Simulation summary

orthorhombic Mn2FePd3 (#65) | LAK | N(E) within ~0.2 eV of EF: 0.472 states/eV per atom | spin polarization around the Fermi energy: -56.77 % | largest atomic spin magnetic moment: 3.862 μB
SiC (P3m1), -3% biaxial strain in the (10-10) plane | GFN1-xTB (tight binding) | atomic volume: 10.8 Å³/atom [experiment: unstrained SiC (24-layer polytype, R3m): volume = 10.37 Å³/atom (diffraction)]
layered LiNiO2 (R-3m) | HSE03 | net spin moment: 0.25 μ_B/atom
tetragonal ordered Ga0.8Al0.2As (#82), -2.4% biaxial strain in the (001) plane, other dimensions held | PBEsol | orientationally averaged effective hole mass (harmonic average): 0.132 m_e | mean in-plane stress σ∥ (positive = tensile): -4.333 GPa
tetragonal YbZrWO6 (#99) | PBEsol (remark: doubtful) | mean distance to the closest neighbouring atom: 1.999 Å
rhombohedral TiPS3 (#148) | LDA | net spin moment: 0.07 μ_B/atom
tetragonal Pb2TiSnO6 (#123) | vdW-DF-cx | average electron effective mass: 0.72 m_e
monoclinic SnGeSeTe (#6), at 0.5 GPa | rev-vdW-DF2 | calculated Eg (direct): 0.533 eV